Computed values

[MACE-MPA-0+D3(BJ) (machine-learned potential)] Al4GaAs5 (Imm2): min. optical phonon freq. at Γ (imag. as negative) = 68.04 1/cm
[EAM (force field)] Cu2AgNi (P2): min. optical phonon freq. at Γ (imag. as negative) = 22.18 1/cm
[PET-OMAD-S (machine-learned potential)] ZnBe5 (P6/mmm): min. optical phonon freq. at Γ (imag. as negative) = -76.63 1/cm
[MACE-MPA-0 (machine-learned potential)] LaIr3Ge2 (P6/mmm), +3% uniaxial strain along [1-100]: min. optical phonon freq. at Γ (imag. as negative) = 44.96 1/cm
[DFT (PBEsol)] niobium phosphide (NbP) (P-6m2): min. optical phonon freq. at Γ (imag. as negative) = 343.6 1/cm
[PET-MAD-S 1.6+D3(BJ) (machine-learned potential)] Ga2AlIn3S3Se3 (Cm): min. optical phonon freq. at Γ (imag. as negative) = 54.78 1/cm
[DFT (PBE)] chalcopyrite lithium indium telluride: min. optical phonon freq. at Γ (imag. as negative) = 43.48 1/cm
[PET-MAD-S 1.6 (machine-learned potential)] WSO6 (P4212): min. optical phonon freq. at Γ (imag. as negative) = -581.6 1/cm
[MACE-MPA-0 (machine-learned potential)] Sn8AuNi (C222): min. optical phonon freq. at Γ (imag. as negative) = 34.12 1/cm
[PET-OMAD-S (machine-learned potential)] Al3Ga2As5 (R3m): min. optical phonon freq. at Γ (imag. as negative) = 44.88 1/cm
[DFT (PBEsol)] Ag4OS (P-43m): min. optical phonon freq. at Γ (imag. as negative) = 18.35 1/cm
[DFT (PBEsol)] CdI2-type rhodium ditelluride: min. optical phonon freq. at Γ (imag. as negative) = 117.4 1/cm
[DFT (PBEsol)] BiMgInH6 (P3m1): min. optical phonon freq. at Γ (imag. as negative) = 57.33 1/cm
[revPBE] Ru2TaTi (Fm-3m), under an applied pressure of 6 GPa: min. optical phonon freq. at Γ (imag. as negative) = 171.4 1/cm
[Stillinger-Weber (force field)] Zn4CdS5 (I-4m2): min. optical phonon freq. at Γ (imag. as negative) = 55.95 1/cm
[DFT (PBEsol)] GeSi3 (P3m1), (0001)-plane biaxial strain: +2.4%: min. optical phonon freq. at Γ (imag. as negative) = 78.97 1/cm
[PBE+D3] cubic zinc sulfide, +3% biaxial strain parallel to (001), zero out-of-plane strain: min. optical phonon freq. at Γ (imag. as negative) = 252.7 1/cm
[DFT (PBE)] vanadium pentoxide (V2O5) (Cmmm): min. optical phonon freq. at Γ (imag. as negative) = -562.2 1/cm
[PET-OMAD-S (machine-learned potential)] Ta2CSi (Pmc21) (remark: doubtful: it relaxed to a cell whose proportions differ from the given one's by over 8%): min. optical phonon freq. at Γ (imag. as negative) = 81.25 1/cm
[PET-MAD-S 1.6+D3(BJ) (machine-learned potential)] Al4As3Sb (Amm2): min. optical phonon freq. at Γ (imag. as negative) = 55.89 1/cm
[SevenNet-0 (machine-learned potential)] V4CN3 (Cmmm) (remark: doubtful: it relaxed to a cell whose proportions differ from the given one's by over 8%): min. optical phonon freq. at Γ (imag. as negative) = -153.5 1/cm
[PET-OMAD-S (machine-learned potential)] SnInAu (Amm2): min. optical phonon freq. at Γ (imag. as negative) = 26.78 1/cm
[MACE-MPA-0 (machine-learned potential)] Cd8NaCsSb6 (Pmmm): min. optical phonon freq. at Γ (imag. as negative) = -57.12 1/cm
[DFT (r2SCAN)] PdPtSi (F-43m): min. optical phonon freq. at Γ (imag. as negative) = 176.5 1/cm
[PBE+D3(BJ)] rhombohedral antimony triiodide (R-3), (0001)-plane biaxial strain: -0.5%: min. optical phonon freq. at Γ (imag. as negative) = 36.07 1/cm, average electronic part of the relative permittivity = 7.624, n∞ (orientational average) = 2.761, extraordinary minus ordinary refractive index = -0.337 [measured: unstrained SbI3 (R-3): electronic permittivity 5.3 (in the basal plane), refractive index 2.78 (at 589 nm, 298 K), size of the birefringence 0.46 (single crystal, at 700 nm, 295 K, uniaxial negative)]
[DFT (PBEsol)] wurtzite BeSe (P63mc), -1.5% biaxial strain in the (0001) plane: min. optical phonon freq. at Γ (imag. as negative) = 94.81 1/cm, average electronic part of the relative permittivity = 6.169 [measured: unstrained BeSe (F-43m): electronic permittivity 6.1]
[DFT (PBEsol)] CdAg2 (I4/mmm), (001)-plane biaxial strain: -1.5%: min. optical phonon freq. at Γ (imag. as negative) = 129.3 1/cm
[DFT-LDA] ZnHgS2 (P3m1), -3.6% biaxial strain parallel to (0001), zero out-of-plane strain: min. optical phonon freq. at Γ (imag. as negative) = 17.71 1/cm
[PET-OMat-S (machine-learned potential)] Hg2Zn4SeSTe4 (C2): min. optical phonon freq. at Γ (imag. as negative) = 22.92 1/cm
[EAM (force field)] Ni2CoFe (Pmm2): min. optical phonon freq. at Γ (imag. as negative) = 148.7 1/cm
[DFT (r2SCAN)] 2H-CuScO2 (P63/mmc), +2.4% biaxial strain parallel to (10-10), zero out-of-plane strain: min. optical phonon freq. at Γ (imag. as negative) = 66.39 1/cm
[DFT (PBE)] cubic hafnium oxide, under an applied pressure of 4 GPa: min. optical phonon freq. at Γ (imag. as negative) = 241.4 1/cm, average electronic part of the relative permittivity = 5.237 [measured: HfO2 (phase not stated) at ambient pressure: electronic permittivity 4 (refractive index squared)]